Simulation summary

Formula & Space group & System & Method & Remark & Result & observed \\
\hline
orthorhombic HfNbTi2O8 & Cmm2 & P = 10 GPa & optB88-vdW & doubtful & N(E) within ~0.4 eV of E_F 0.345 states/eV per atom; spin polarization near E_F 30.08 % & - \\
AgInBi & Imm2 & +1% uniaxial strain along [010] & GGA-PBEsol & - & N(E) within ~0.2 eV of E_F 0.434 states/eV per atom; average band velocity magnitude at E_F 9.347 10⁵ m/s; σ (uniaxial, tension positive) 0.321 GPa & - \\
tetragonal Si2GeSn & P-4m2 & -2.4% (001) biaxial strain & GFN1-xTB (tight binding) & - & E(ε) − E(0) 8.807 meV/atom; mean in-plane stress (negative in compression) -2.342 GPa & - \\
triclinic Ge4S5Se3 & P1 & P = 4 GPa & PBE+D3(BJ) & - & mass density 5.094 g/cm³; mean NN distance 2.433 Å; mean Ge-site bond distance (CN = 6) 2.454 Å & - \\
cubic BaZrO3 & - & - & GGA-PBEsol & - & effective mass of electrons 0.50 mₑ & - \\
tetragonal La2GaScO6 & P4/mmm & P = 10 GPa & HSE06 & - & calculated band gap 4.36 eV & - \\
tetragonal RuPdAl2 & P4/mmm & - & GGA-PBE & - & electronic DOS g(E_F) 0.199 states/eV per atom; average band velocity magnitude at E_F 7.814 10⁵ m/s & - \\
monoclinic WMoS2Se2 & Pm & - & r²SCAN+D3(BJ) & - & mean atomic volume 19.2 A^3/atom & - \\
orthorhombic BaTiO3 & Amm2 & +2.4% (001) biaxial strain & PET-MAD-S 1.6 (machine-learned potential) & - & E(ε) − E(0) 14.32 meV/atom; mean in-plane stress (negative in compression) 7.004 GPa & - \\
GeSi2N4 & Pm & +3% shear strain between [010] and [100] & GGA-PBE & - & mean NN distance 1.763 Å; min. N–1NN distance 1.726 Å; distance from nitrogen to the furthest atom in its first coordination sphere 1.850 Å & - \\
orthorhombic ZrFeH2 & Cmmm & - & GGA-PBE & - & N(E) within ~0.2 eV of E_F 0.605 states/eV per atom; spin polarization near E_F -14.43 %; maximum local spin moment 0.635 μB & - \\
BaSi2 & P6/mmm & at 1 GPa & GGA-PBE & - & min. optical phonon freq. at Γ (imag. as negative) -71.99 cm^-1 & - \\
c-ZrO2 & - & P = 5 GPa & rigid-ion Morse (force field) & - & mean atomic volume 10.8 A^3/atom & ZrO2 (Fm-3m) at ambient pressure: volume = 10.99 Å³/atom (diffraction) \\
orthorhombic CaH2 & - & - & GGA-PBE & - & mean atomic volume 11.9 A^3/atom & volume = 12.23 Å³/atom (293 K, diffraction) \\
SnGeS2 & Pmn21 & - & LDA (VWN) & - & directional harmonic mean hole mass ⟨1/m_h*⟩⁻¹ 0.362 mₑ & - \\
LiBiCl4 & - & nanosheet, biaxially strained in plane by +1.5% & HSE06@PBE & - & VBM depth below vacuum 8.23 eV & - \\
monoclinic Cd4SSeTe2 & Pm & - & optB88-vdW & - & compression modulus 42 GPa & - \\
orthorhombic CrMnTe2 & Pmma & initial structure Pmc2_1 & GGA-PBEsol & - & net magnetization 1.81 μB/atom & - \\
bcc Ta & - & - & r²SCAN+rVV10 & - & N(E) within ~0.2 eV of E_F 1.246 states/eV per atom; average band velocity magnitude at E_F 6.221 10⁵ m/s; shear modulus (VRH average) 69.16 GPa; E_VRH 186.6 GPa; c11 280.5 GPa; c12 168.1 GPa & shear modulus = 68.9 GPa (293 K, isotropic aggregate), Young's modulus = 186 GPa (bulk), C11 = 267 GPa (bcc, single crystal, 298 K), C12 = 157.4 GPa (single crystal, 298 K) \\
Ge3Cl8 & P21/c & +0.8% uniaxial strain along [010] & HSE06@PBE & - & calculated minimum direct band gap 2.435 eV & - \\
trigonal CoAgAl & P3m1 & - & SCAN & - & calculated band gap 0.00 eV & - \\
cubic Mg2Pb & Fm-3m & - & r²SCAN & - & min. optical phonon freq. at Γ (imag. as negative) 176.3 cm^-1 & - \\
cubic FeF3 & Pm-3m & +1.6% (001) biaxial strain & PBE+U & - & maximum local spin moment 4.481 μB; E(ε) − E(0) 4.757 meV/atom; mean in-plane stress (negative in compression) 3.872 GPa & unstrained FeF3 (pyrochlore, Fd-3m): ordered moment = 3.32 μB (for Fe, neutron diffraction) \\
tetragonal PbSnO2Se & I4mm & - & PBE+D3(BJ) & - & mean atomic volume 18.1 A^3/atom & - \\